Computed values

We ran HSE06 on SnSi4C5 in P3m1 and found that its computed widest gap near the Fermi level is 1.726 eV and its computed gap between filled and empty levels is 1.726 eV. We ran HSE06@PBE on the (010) surface of Nb2O5 in Pmmn (12.9 Å film) and found that its computed smallest direct gap is 4.337 eV. When bulk Nb2O5 (orthorhombic, Pbam) is measured, the band gap is 3.5 eV. We ran PBEsol on chalcopyrite CuInS2 in I-42d and found that its formation energy is -0.5 eV per atom. When it is measured, the formation enthalpy is -0.574 eV per atom (give or take 0.034, from 902 to 1,110 K, by Knudsen-cell mass spectrometry). When a neutral Se vacancy in zinc-blende CdSe in F-43m (32-atom cell) is calculated with PBE, the mean outward shift of the defect site's first shell of neighbours is -0.304 Å and the largest shift of a host atom is 0.645 Å. When a Cr-for-Ta substitution (Cr_Ta) (site 2 of 2) in TaSi2C3 in P3m1 (1 in 8) is calculated with PBEsol (remark: doubtful), the largest spin moment on one atom is 1.224 μB. When a neutral Al-on-Y antisite (Al_Y) in YScAlN3 (yttrium scandium aluminum nitride) in P3m1 (24-atom cell) is calculated with PBE, the computed widest gap near the Fermi level is 0.699 eV and the computed gap between filled and empty levels is 0.699 eV. When NaAgSc2Se4 (sodium silver scandium selenide) in P4/mmm is calculated with PET-MAD-S 1.6 (machine-learned potential), the shear modulus (Hill average) is 44.81 GPa, the Young's modulus (Hill average) is 113.6 GPa, the elastic constant C11 is 131.5 GPa, the elastic constant C12 is 39.55 GPa, the elastic constant C13 is 49.50 GPa and the elastic constant C33 is 212.2 GPa. We ran Stillinger-Weber (force field) on CdZnSe2 (cadmium zinc selenide) in P3m1 and found that its volume is 25 Å³ per atom. We ran PET-MAD-S 1.6 (machine-learned potential) on a neutral Nb-on-Hf antisite in HfNbCN in P4/mmm (32-atom cell, from the pure elements) and found that its formation energy is 1.3 eV. We ran PBEsol on the gamma-TiCu(001) surface (11.8 Å film) and found that its density of states within about 0.2 eV of the Fermi level is 1.148 states/eV per atom. When the corundum-type Rh2O3(0001) surface (9.2 Å film) is calculated with PBE0@PBE, the ionization potential is 6.4 eV. When the 3C-SiC(110) surface (6.2 Å film, hydrogen-capped) is calculated with PBE, the ionization potential is 5.2 eV. When a Pb-for-Ga substitution (Pb_Ga) (site 3 of 3) in Mg2ScGa3O8 (magnesium scandium gallium oxide) in Cm (1 in 6) is calculated with LDA (remark: doubtful: it includes the strain energy of another functional's geometry), the substitution energy is 4.8 eV. We ran PBE+D3(BJ) on the Na4SSe(101) surface in P4/mmm (11.5 Å film) (remark: doubtful: it includes the strain energy of another functional's geometry) and found that its surface energy is 0.4 J/m². When the (11-20) surface plane of TaPbSe2 (tantalum lead selenide) in P-6m2 (3.5 Å film) is calculated with PET-OMAD-S (machine-learned potential), the surface energy is 0.9 J/m². We ran PBE+D3(BJ) on a sheet of BiSb3Te6 in Cm (1 layer) and found that its mean distance to the nearest neighbour is 2.861 Å, its height between the outermost atoms is 3.915 Å, its lattice constant a is 4.291 Å and its lattice constant b is 23.87 Å.